[DFT-PBE] AlN [F-43m]: computed VBM–CBM gap = 3.31 eV [measured: band gap = 5.4 eV (zincblende, 298 K)]
[DFT-r2SCAN] S-MgCuAl2, neutral copper vacancy (V_Cu), supercell of 32 atoms: DOS near E_F (about ±0.4 eV) = 0.264 states/eV per atom
[DFT-PBEsol] GeAs3 [Im-3m, cubic] (remark: doubtful): DOS near E_F (about ±0.4 eV) = 0.377 states/eV per atom
[DFT-r2SCAN] In5Ga3P3Sb5 [Pm]: enthalpy of formation = -0.23 eV atom⁻¹
[PW91] cesium rubidium selenide CsRbSe [P4/nmm, tetragonal], (100) surface, 5.7 Å slab: computed VBM–CBM gap = 2.02 eV
[DFT-PBE] ordered Sn0.25Ge0.125Si0.625 [R3m, rhombohedral] (remark: doubtful: it includes the strain energy of another functional's geometry): enthalpy of formation = 0.14 eV atom⁻¹
[DFT-PBE] BiSbSeTe2, silicon on the antimony site (Si_Sb) in a sheet, 1 in every 4 substituted (remark: doubtful): work function Φ = 4.67 eV
[DFT (LDA)] cesium lead bromide CsPbBr3 [Pnma, orthorhombic], (010) surface, 4.5 Å slab: conduction band minimum below the vacuum level = 3.00 eV
[DFT-PBEsol] ordered Ge0.5Si0.5O2 (010) surface [Pc, monoclinic], 21.2 Å slab: computed VBM–CBM gap = 2.91 eV
[PET-OMAD-S (machine-learned potential)] W4As4I3Br [Pm, monoclinic] (remark: doubtful: it includes the strain energy of another functional's geometry): ΔE_mix vs. Pm WAsI and Pm WAsBr = 0.135 meV per atom
[HSEsol] BiSb3Te4Se2, two-dimensional structure: computed max. energy gap near E_F = 1.188 eV, computed highest occupied to lowest unoccupied eigenvalue gap = 1.188 eV
[DFT-r2SCAN] romarchite (SnO), two-dimensional structure, 2-layer-thick film: E_vac − E_VBM = 4.70 eV [measured: SnO (P4/nmm): ionisation energy = 4.65 eV (film, p-type, measured in air, photoelectron spectroscopy in air)]
[DFT-PBEsol] GaAl3N3P [P3m1, trigonal] (remark: doubtful: it includes the strain energy of another functional's geometry): enthalpy of formation = -0.95 eV atom⁻¹
[LDA+U] cubic SrZrO3 [Pm-3m]: cell volume per atom = 13.8 A^3/atom [measured: SrZrO3 (Pnma): volume = 13.79 Å³/atom (diffraction)]
[MS2] α-cristobalite SiO2 (100) surface [P41212, tetragonal], 4.9 Å slab: conduction band minimum below the vacuum level = 2.47 eV [measured: SiO2 (amorphous): electron affinity = 0.9 eV (300 K, approximate)]
[DFT-PBEsol] FeAsCl (010) surface [Pmn21, orthorhombic], 11.4 Å slab (remark: doubtful): conduction band minimum below the vacuum level = 4.75 eV
[PBE+D4] In3GaSe3S [Cm]: directionally averaged hole effective mass (harmonic mean) = 0.175 m_e
[DFT-PBE] Zr10Al6O [P-31m], neutral Al interstitial, 34-atom cell: displacement d_max of the most displaced host atom = 0.265 angstrom
[DFT-PBEsol] beta-Ga2O3 [C2/m], (110) surface, 6.0 Å film (remark: doubtful: it includes the strain energy of another functional's geometry): E_surf = 1.22 J/m2
[HSE06@PBE] ZnSe, (10-10) film, about 14 Å thick, with S for the outermost Se: conduction band minimum below the vacuum level = 3.69 eV
[HSE06@PBE] ordered Hf0.5Zr0.5O2 (100) surface [Pmmn, orthorhombic], 3.6 Å slab: E_vac − E_VBM = 7.28 eV
[DFT-PBE] ordered W0.5Mo0.5N [P63/mmc, hexagonal]: unit-cell edge length a = 2.866 angstrom, lattice constant c = 11.49 angstrom
[DFT-PBEsol] Cu2GeTe3 (100) surface [Imm2, orthorhombic], 4.3 Å slab: conduction band minimum below the vacuum level = 4.13 eV
[DFT-PBEsol] LaNiBN [P4/nmm], (001) surface, 22.1 Å film: DOS near E_F (about ±0.2 eV) = 0.483 states/eV per atom